Calculated properties

Al2GaSbAs2 (space group Immm), at 2 GPa
functional: DFT-PBEsol
V/N: 20 Å3/atom

HfZrSi2O8 (space group P422)
functional: SevenNet-l3i5 (machine-learned potential)
V/N: 10 Å3/atom

Na₂Li₃F₅ (space group I4/mmm)
functional: DFT-PBEsol
V/N: 10 Å3/atom

Hf3CN2 (space group C2/m), C2/m order with 44% unlike pairs
functional: DFT (LDA)
V/N: 11 Å3/atom

TiSi₂O₆ (space group C222), at a pressure of 3 GPa
functional: DFT-PBE
V/N: 16 Å3/atom

Sb₂Al₃P₄As (space group R3m)
functional: DFT-PBEsol
V/N: 25 Å3/atom

Ni₄GeSi₃ (space group Pm), [100] axis strained uniaxially by +0.5%
functional: GFN1-xTB (tight binding)
remark: doubtful: it relaxed to a cell whose proportions differ from the given one's by over 8%
V/N: 14 Å3/atom

beta-Si₃N₄, [112̄0] axis strained uniaxially by +2%
functional: DFT-PBE
V/N: 11 Å3/atom
experiment: unstrained Si3N4 (P63/m): volume 10.39 Å³/atom (150 K, diffraction)

Pb₂SiN₂Cl₂ (space group C2/m), at a pressure of 2 GPa
functional: DFT (r2SCAN)
V/N: 20 Å3/atom

PrFe₂GaSn (space group I4mm)
functional: DFT (LDA)
V/N: 18 Å3/atom

Ga₆InAlN₈ (space group P4̄2m), under biaxial strain of -1% in the (001) plane
functional: PET-OMAD-S (machine-learned potential)
V/N: 12 Å3/atom

Co₄NiPtCu₂ (space group P2/m)
functional: DFT (LDA)
V/N: 11 Å3/atom

HfGe₂SiO₈ (space group C222)
functional: MACE-MPA-0 (machine-learned potential)
V/N: 11 Å3/atom

Sn₂ZrTiO₆ (space group P4mm), at a pressure of 2 GPa
functional: DFT-PBE
V/N: 14 Å3/atom

ZrSiC₂ (space group R3m)
functional: DFT-PBE
V/N: 13 Å3/atom

HfSiO₄ (space group P4̄m2)
functional: MACE-MPA-0+D3(BJ) (machine-learned potential)
V/N: 10 Å3/atom
experiment: HfSiO4 (I41/amd): volume 10.73 Å³/atom (diffraction)

NiAsSe (space group P2₁3), at a pressure of 16 GPa
functional: rSCAN
V/N: 15 Å3/atom
experiment: NiAsSe (P213) at ambient pressure: volume 16.66 Å³/atom (diffraction)

SnMoS₂Se₂ (space group P3m1), under biaxial strain of +0.8% in the (0001) plane
functional: DFT (LDA)
V/N: 20 Å3/atom

Ga2SbCl (space group P-6m2)
functional: DFT (LDA)
V/N: 26 Å3/atom

NiCo2S4 (space group Fd-3m), -1.2% biaxial strain in the (110) plane
functional: DFT-PBEsol
V/N: 14 Å3/atom

RuNi₃Si₄ (space group Pm)
functional: DFT-PBE
V/N: 13 Å3/atom

Ca₃ZnF₈ (space group Cmmm), under biaxial strain of -3.6% in the (100) plane
functional: DFT-PBE
V/N: 15 Å3/atom

C40 CrSi2 (space group P6222), at 4.5 GPa
functional: optB88-vdW
V/N: 12 Å3/atom
experiment: CrSi2 (P6422) at ambient pressure: volume 12.02 Å³/atom (diffraction)

WGe2SiO8 (space group Immm)
functional: PET-MAD-S 1.6 (machine-learned potential)
V/N: 9 Å3/atom